DFT results

| Compound | Space group | Theory | Cell volume per atom [Å³/atom] | observed |
|---|---|---|---|---|
| rock-salt AgBr | Fm-3m | B3LYP | 26.5 | volume 24.04 Å³/atom (diffraction) |